HSE06@PBE run on lead iodide (PbI2) (P63mc), 2D sheet, 2 ML finished: calculated direct gap E_g,dir = 3.117 eV; vs expt.: bulk PbI2 (4-layer polytype, P63mc): band gap = 2.54 eV (1.5 K)
HSE03 run on CdZnS2(11-20) surface (P3m1), 5.9 Å slab finished: calculated direct gap E_g,dir = 3.191 eV
r2SCAN+D3(BJ) run on MoSeTe (R3m), 2D sheet, layer number N = 1 finished: calculated direct gap E_g,dir = 1.381 eV
PBE+D3(BJ) run on rock-salt lithium fluoride finished: calculated direct gap E_g,dir = 9.321 eV; vs expt.: band gap = 13.6 eV (direct)
HSE06@PBE run on Ga2PAs (P3m1) finished: calculated direct gap E_g,dir = 1.616 eV; vs expt.: GaP0.5As0.5 (alloy, F-43m): smallest direct gap = 2.04 eV (polycrystal, 1e+17 carriers per cm³, 300 K, electroreflectance)
DFT (LDA) run on silver chloride (AgCl), (001) slab, thickness: approx. 11 Å finished: calculated direct gap E_g,dir = 2.033 eV
HSE06@PBE run on Cd4SSeTe2 (Cm) finished: calculated direct gap E_g,dir = 0.830 eV
DFT-r2SCAN run on scandium oxide (Sc2O3) (P-3m1) finished: calculated direct gap E_g,dir = 4.442 eV; vs expt.: Sc2O3 (cubic, Ia-3): band gap = 6.0 eV
HSE06@PBE run on CdZn2S2Se (Imm2), (100) surface, 5.9 Å film finished: calculated direct gap E_g,dir = 2.916 eV
LAK run on lead selenide (PbSe), (110) slab, thickness ~15 Å, Cd replacing the outermost Pb atoms finished: calculated direct gap E_g,dir = 0.932 eV
WC run on La2ScInO6 (P21/c) finished: calculated direct gap E_g,dir = 4.288 eV
HSE06@PBE run on hafnium silicate (HfSiO4) (Pmn21) finished: calculated direct gap E_g,dir = 4.880 eV